Simulation summary

Within rigid-ion Morse (force field), Ti₂CaSrO₆ in I4̄2m is found to have a V/N of 11.7 Å3/atom.

SrN2 in I4/mmm was studied in DFT-LDA, where its V/N equals 14.3 Å3/atom.

SnSiO4 in C2221 was studied in DFT (PBEsol), where its V/N equals 16.2 Å3/atom.

In₂NiLi₃Mg₂ in P4̄m2 was studied in SevenNet-l3i5 (machine-learned potential), where its V/N equals 17.5 Å3/atom.

NiCoSe₄ in P2/m was studied in PET-OMat-S (machine-learned potential), where its V/N equals 17.7 Å3/atom.

CaSr₃As₂H₂ in Fmmm was studied in DFT (PBE), where its V/N equals 26.0 Å3/atom.

As measured, HfN (Fm-3m) has a volume of 11.53 Å³/atom (diffraction). HfN in I4/mmm was studied in SevenNet-l3i5 (machine-learned potential), where its V/N equals 11.7 Å3/atom.

HgMg₃Te₄ in P4̄3m was studied in RPBE, where its V/N equals 36.2 Å3/atom.

Measurements on SiC (F-43m) find a volume of 10.35 Å³/atom (diffraction). Within DFT (PBEsol), β-SiC is found to have a V/N of 10.3 Å3/atom.

TiNbMn3Fe in Cmc21 was studied in DFT-LDA, where its V/N equals 12.0 Å3/atom.

NiPdCoFe₃ in Amm2 was studied in EAM (force field), where its V/N equals 12.1 Å3/atom.

In2GaAlAs4 in Cm was studied in DFT (PBE), where its V/N equals 26.6 Å3/atom.

Zn₅MgO₆ in Cm was studied in PBE+D3, where its V/N equals 12.3 Å3/atom.

Within DFT (PBEsol), WTa₂Si₆ in C222 is found to have a V/N of 14.0 Å3/atom.

Sn₂Mn₃Ta₃ in P6̄m2 was studied in DFT (PBEsol), where its V/N equals 16.2 Å3/atom.

MoW₂S₈O in Cmmm was studied in DFT (PBEsol), where its V/N equals 26.1 Å3/atom.